DFT results

Compound  Space group  Case  observed  Method  Remark  Result
Ruddlesden-Popper barium orthoplumbate  -  at 20 gigapascals  -  PET-OMat-S (machine-learned potential)  without LO-TO splitting  top optical phonon 738 cm⁻¹
Sn2GeSiO8  Cmmm  +1.5% uniaxial strain along [010], other dimensions held  -  PBEsol  doubtful: the differences between the cells may be largely numerical noise or rounding  mean electron mass 0.22 electron masses
alpha-tin monoxide  -  -  bulk modulus = 35 GPa  rev-vdW-DF2  -  bulk modulus 39 GPa
Ba2SrTi3O9  Pmm2  -  -  r2SCAN  -  lowest optical phonon at the zone centre (negative if imaginary) -106.9 cm⁻¹
TaMoS2Se2  P3m1  -1.5% biaxial strain in the (0001) plane  -  PBE+D3(BJ)  -  volume 18.8 Å³ per atom
GaAlAs2  Cm  -  -  LDA  -  computed band gap 0.97 eV
NbTe2 (niobium ditelluride)  R3m  -  NbTe2 (phase not stated): band gap = 0 eV (metallic, no gap)  rev-vdW-DF2  -  computed band gap 0.00 eV
Al2SiGeO7  Cm  -  -  r2SCAN  doubtful  hole mass (harmonic mean over directions) 1.894 m_e
Y2CuS4  I4/mmm  -  -  PBE  -  volume 20.3 Å³ per atom
rock-salt scandium nitride  -  -  -  MS2  -  shear modulus (Hill average) 173.2 GPa; Young's modulus (Hill average) 411.8 GPa; elastic constant C11 457.6 GPa; elastic constant C12 101.8 GPa; elastic constant C44 170.2 GPa
melilite-type La2Si3N4O3  -  -  -  r2SCAN  -  energy of formation -2.32 eV per atom
Pb2HfZrO6  P4/mmm  -  -  HSE06@PBE  -  computed band gap 3.51 eV
TaTi3Si3Ge  Pmm2  -  -  PBE  doubtful: it includes the strain energy of another functional's geometry  energy of formation -0.42 eV per atom
orthorhombic platinum monogermanide  -  -  volume = 16.08 Å³/atom (diffraction)  PBE  -  volume 16.9 Å³ per atom
LaYO3 (lanthanum yttrium oxide)  P3m1  biaxially strained by +1.5% in the (10-10) plane  -  HSE06@PBE  -  computed band gap 5.87 eV
Ti2TaWN4  P3m1  -  -  MACE-MPA-0 (machine-learned potential)  without LO-TO splitting  top optical phonon 521 cm⁻¹
Ce3Ga  Pm-3m  at 1 gigapascals  -  PBE+SOC  -  density of states within about 0.2 eV of the Fermi level 2.804 states/eV per atom; mean Fermi velocity 1.436 10⁵ m/s
Re2Co4TlGa  R-3m  fixed Mn2Co4TlGa cell  -  PBEsol  -  net moment 0.39 μB per atom
Li2CdSnGa2  R3m  -  -  LDA  doubtful: it includes the strain energy of another functional's geometry  energy of formation -0.20 eV per atom
Al7Mo  Pm-3  -  -  PBEsol  -  volume 15.8 Å³ per atom
K2SnWF12  Cmmm  -  -  PBEsol  doubtful: it includes the strain energy of another functional's geometry  energy of formation -2.66 eV per atom
Cs2Fe2Cl3I3  Cm  -  -  PBE  -  largest spin moment on one atom 3.360 μB
Ti3Mo3Al2C4  P-3m1  at 8 GPa  -  r2SCAN  -  volume 12.1 Å³ per atom
GeSi4C5  R3m  -  -  GFN1-xTB (tight binding)  -  hole mass (harmonic mean over directions) 0.683 m_e; shear modulus (Hill average) 131.6 GPa; Young's modulus (Hill average) 322.8 GPa; elastic constant C11 396.5 GPa; elastic constant C12 110.7 GPa